With GGA-PBEsol, we obtain for orthorhombic Pt3NiSi8 (Cmmm, No. 65) (at 5 GPa) a calculated Eg of 0.0 eV. With PBE0, we obtain for CdMnTe2 (Pm) a calculated Eg of 2.8 eV. In experiments on CdMnTe2 (alloy, F-43m), the band gap is 2.2 eV (293 K, optical absorption edge). With GW (G0W0 from PBE), we obtain for trigonal GaAl2P3 (P3m1, No. 156) (-0.8% isotropic strain within the (0001) plane) a calculated Eg of 2.1 eV. Calculations on CaMgNH (I41md) with GGA-PBEsol yield a calculated Eg of 1.6 eV. With r²SCAN, we obtain for melilite-type Sr2MgSi2O7 (P-421m, No. 113) (at the lattice parameters of Sr2MgGe2O7) a calculated Eg of 4.9 eV. Experiment gives unstrained Sr2MgSi2O7 (P-421m) an optical gap of 7.0 eV (roughly, between 10 K and room temperature, from the excitation spectra of Eu²⁺). Calculations on a sheet of Sb2OS2 (+4.8% uniaxial strain in its plane, at right angles to a shortest lattice vector) with LAK yield a calculated Eg of 2.5 eV. Calculations on 1T-SnSe2 with PBE+D3(BJ) yield a calculated Eg of 0.3 eV. As measured, SnSe2 (P-3m1) has a band gap of 1.03 eV (CdI2 type, single crystal, 77 K, indirect, forbidden transitions, phonon energy ignored, optical absorption edge). With GW (G0W0 from PBE), we obtain for rhombohedral ordered Sc0.5In0.5N (R-3m, No. 166) a calculated Eg of 2.7 eV. With GGA-PBE, we obtain for MgZn6O7 (Imm2) a calculated Eg of 0.9 eV. Calculations on α-cristobalite SiO2 (P41212) with DFT-LDA yield a calculated Eg of 5.8 eV. In experiments on SiO2 (quartz, P3121), the band gap is 9.0 eV (approximate). Calculations on BAsO4 (P21) (at 15 GPa) with HSE06@PBE yield a calculated Eg of 6.2 eV. Calculations on a 2D slab of MoO3 (biaxial strain ε∥ = -2%) with GLLB-SC yield a calculated Eg of 3.1 eV.